As measured, PtTi (Pm-3m) has a volume of 16.26 Å³/atom (diffraction). Within WC, beta-PtTi is found to have a mean atomic volume of 15.6 A^3/atom.

Within MN15-L, Ni8Si (I4/mmm) is found to have a net magnetization of 0.47 Bohr magnetons per atom.

Within r2SCAN, Co3Nb2Zn2 (R-3m) (nonmagnetic calculation) is found to have a mean atomic volume of 13.9 A^3/atom.

LaSiZn (P-6m2) was studied in HISS, where its calculated band gap E_g equals 0.00 eV.

Within PBEsol, BaPdRhGe2 (F222) (at 1 GPa) is found to have an average DOS within approximately ±0.4 eV of the Fermi level of 0.600 states/eV per atom.

GaMg3Y4 (P4/mmm) was studied in PET-OMat-S (machine-learned potential), where its C44 equals 42.60 GPa, its ν_VRH equals 0.273, its v_L (polycrystal) equals 4.388 km s⁻¹, its isotropic aggregate V_S equals 2.453 km s⁻¹ and its θ_D from the mean sound velocity equals 273.8 K.

Within PBEsol, hexagonal NiO3Sr (ε_[1-100] = +3%, uniaxial) (remark: doubtful) is found to have a reciprocal of the direction-averaged inverse hole effective mass of 3.438 mₑ.

Fe7Ni (Pmmm) ((100) plane strained biaxially by -2%) was studied in PBEsol, where its longest Ni bond length in the first coordination shell equals 2.427 Å and its ε_⊥ (normal to the (100) plane) equals 2.841 %.